- Zn2AgSc4Mg (R-3m, rhombohedral): r2SCAN volume 19.9 Å³/atom
- In2PSb (P21/m): PET-OMAD-S (machine-learned potential) volume 23.7 Å³/atom
- AgNa2Cl3 (C2/m, monoclinic): PBEsol volume 21.2 Å³/atom
- Hf5ZrSn2Ge (Amm2): SevenNet-0 (machine-learned potential) volume 21.6 Å³/atom
- PbCdEu (P63mc, hexagonal): PET-OMat-S (machine-learned potential) volume 29.9 Å³/atom
- ordered BaSr0.5Ca0.5Bi (P-4m2, tetragonal): LDA volume 37.8 Å³/atom
- PdBaS2 (Cmcm, orthorhombic): AM05 volume 25.4 Å³/atom
- NiPt2Ti3Si3 (P3m1, trigonal): r2SCAN volume 16.0 Å³/atom
- NbCaB4 (P6/mmm, hexagonal): PBEsol volume 10.3 Å³/atom
- ZnTe (Pmmn, orthorhombic): MACE-MPA-0+D3(BJ) (machine-learned potential) volume 29.1 Å³/atom; vs measured: ZnTe (F-43m): volume = 28.22 Å³/atom (diffraction)
- α-cristobalite GeO2: MACE-MPA-0 (machine-learned potential) volume 16.1 Å³/atom; vs measured: GeO2 (P42/mnm): volume = 9.26 Å³/atom (diffraction)
- ordered Hf0.25Ti0.25Zr1.5Pd (I4mm, tetragonal): r2SCAN volume 19.5 Å³/atom
- AgRbO2 (Pmmm, orthorhombic): PBEsol volume 17.1 Å³/atom
- AlV2C (R3m, rhombohedral): PBEsol volume 11.7 Å³/atom
- Au2TlKI4 (I222, orthorhombic): WC volume 34.6 Å³/atom
- PtTa2Ge2 (C2/m, monoclinic): HSE06 volume 16.4 Å³/atom
- ZnAgCuSiS4 (Pc, monoclinic): r2SCAN volume 19.3 Å³/atom
- SnMg4SeS2Te2 (Pm, monoclinic): PBEsol volume 22.4 Å³/atom
- eta-Ni3Ti (P63/mmc, hexagonal): r2SCAN volume 11.4 Å³/atom; vs measured: volume = 11.67 Å³/atom (diffraction)
- Ta7Ag (Im-3m): EAM (force field) volume 18.1 Å³/atom
- Zn4Au4ScYSr2 (C2/m, monoclinic): HSE06 volume 22.7 Å³/atom
- Zr5Ag (P4/mmm): r2SCAN volume 22.2 Å³/atom
- Pt4SeS3O16 (Imm2, orthorhombic): SevenNet-0 (machine-learned potential) (remark: doubtful: it relaxed to a cell whose proportions differ from the given one's by over 8%) volume 13.3 Å³/atom
- Cs2NaAs (P63/mmc): r2SCAN volume 40.7 Å³/atom